Calculated properties

1. trigonal Al3B3Sb4As2 (space group No. 156), (0001) plane strained biaxially by -2.4%: PBEsol volume per atom 20.7 Å³/atom
2. wurtzite InAs (space group No. 186): WC volume per atom 28.3 Å³/atom [experiment: InAs (F-43m): volume = 27.79 Å³/atom (diffraction)]
3. tetragonal SrEu3Mg4 intermetallic (space group No. 123): HSE06 volume per atom 35.7 Å³/atom
4. trigonal Mn2Fe3Zn4 intermetallic (space group No. 164), at 12 GPa: HSE06 volume per atom 12.7 Å³/atom
5. tetragonal cesium magnesium hydride (Cs2MgH4) (space group No. 139): MACE-MPA-0 (machine-learned potential) volume per atom 19.5 Å³/atom [experiment: Cs2MgH4 (Pnma): volume = 23.59 Å³/atom (diffraction)]
6. trigonal MoWAs2Br2 (space group No. 156), (0001) plane strained biaxially by +1%: r2SCAN+D3(BJ) volume per atom 20.8 Å³/atom
7. orthorhombic ZnCu2GeSTe3 (space group No. 38), at 6 GPa: r2SCAN volume per atom 22.9 Å³/atom
8. rhombohedral iridium cobalt nickel silicide (IrCo2Ni2Si10) (space group No. 160), at 3 GPa: PBEsol volume per atom 13.0 Å³/atom